DFT results

- InAlPAs (Pmm2): HSE06@PBE theoretical smallest direct gap 1.820 eV
- lead platinum bromide PbPtBr₆ (R3̄m): PW91 theoretical smallest direct gap 1.184 eV
- Ga2 Se1 Te1 (P6̄m2), -2.4% (0001) biaxial strain: HSE06 theoretical smallest direct gap 1.357 eV; vs observed: GaTe0.5Se0.5 (alloy, monoclinic, C2/m): band gap 1.8 eV (nanostructure, photoluminescence)
- S3 Se1 Sn1 Ti1 (P3m1), -1.5% (0001) biaxial strain: PBEsol0 (remark: doubtful: the step to a band edge, which was taken from another method's bands, may not hold here) theoretical smallest direct gap 1.368 eV
- indium gallium aluminum oxide In₂GaAlO₆ (P6̄m2): RPBE theoretical smallest direct gap 2.285 eV
- Se (P3₁21), uniaxial strain ∥ [0001]: +1.5%, transverse dimensions constant: HSE06@PBE (remark: doubtful: the k-points may have missed a band edge, or a crossing of bands) theoretical smallest direct gap 0.966 eV; vs observed: unstrained Se (P3221): smallest direct gap 1.95 eV (at an unstated temperature)
- Mo2 Se1 Te3 (P6̄m2): HSE06@PBE theoretical smallest direct gap 1.107 eV
- cubic CsPbBr3 (Pm-3m): PBE0@PBE theoretical smallest direct gap 2.879 eV
- In8TeSeS6 (Cm): r²SCAN theoretical smallest direct gap 1.801 eV
- Dion–Jacobson layered perovskite CsLaNb₂O₇, +0.75% [001] uniaxial strain: PBEsol theoretical smallest direct gap 1.824 eV
- Al1 As2 Ga3 Sb2 (Cm): HSE06 theoretical smallest direct gap 1.000 eV
- GeBi4Te7 (P-3m1), -3% biaxial strain in the (0001) plane: LDA theoretical smallest direct gap 0.575 eV; vs observed: unstrained GeBi4Te7 (layered, alternating Bi2Te3 quintuple and GeBi2Te4 septuple layers, PbBi4Te7 type, P-3m1): band gap 0.17 eV (single crystal, 23 K, ARPES)
- gallium aluminum nitride Ga₂AlN₃ (P3m1): GLLB-SC theoretical smallest direct gap 3.840 eV; vs observed: Ga2AlN3 (alloy, P63mc): band gap 4.09 eV (film, photoluminescence peak)
- gallium aluminum nitride GaAlN₂ (P3m1): HSE06 theoretical smallest direct gap 4.007 eV
- Ca1 Cl2 H2 Rb2 (P4/mmm): PBE+D4 theoretical smallest direct gap 3.773 eV
- Al1 B4 Ga3 N4 P4 (P6̄m2), +3% (0001) biaxial strain: HSE06@PBE (remark: doubtful: the k-points may have missed a band edge, or a crossing of bands) theoretical smallest direct gap 0.914 eV
- tungsten molybdenum silicide W₂MoSi₆ (C222), +4.5% [100] uniaxial strain: HSE06 theoretical smallest direct gap 0.930 eV
- gallium aluminum arsenide GaAlAs₂ (P3m1): AM05 theoretical smallest direct gap 0.908 eV
- magnesium cadmium zinc oxide MgCdZn₂O₄ (Pm), [100], [010] shear strain component = +4.5%: PBE0@PBE theoretical smallest direct gap 3.042 eV
- Si2N2O (Cmc21), -3.6% biaxial strain in the (010) plane: HSE06@PBE theoretical smallest direct gap 7.135 eV
- HfGeTiO6 (P3m1): PBEsol theoretical smallest direct gap 1.594 eV
- cesium cadmium lead bromide Cs₂CdPbBr₆ (Fm3̄m), +1% (001) biaxial strain: PBE theoretical smallest direct gap 2.573 eV
- rhombohedral KNbO3 (R3m), at 6 GPa: HSE06@PBE theoretical smallest direct gap 4.553 eV
- lithium lanthanum titanium oxide LiLaTiO₄ (P4/nmm), (001) in-plane biaxial strain of -2.25%, no out-of-plane cell relaxation: HSE06 theoretical smallest direct gap 4.199 eV